Simulation summary

Experiment gives Ru (P63/mmc) a bulk modulus of 348 GPa (hcp, powder, 300 K, diamond-anvil cell x-ray diffraction). We ran PBEsol, Reuss's bound at 300 K, on the crystal relaxed again in that on hcp elemental ruthenium and found that its bulk elastic modulus is 337 GPa.
Measurements on Co2FeGa (Fm-3m) find a = 5.737 Å (diffraction). When Co2FeGa in Fm-3m is calculated with GGA-PBE, the a-axis length is 5.720 angstrom.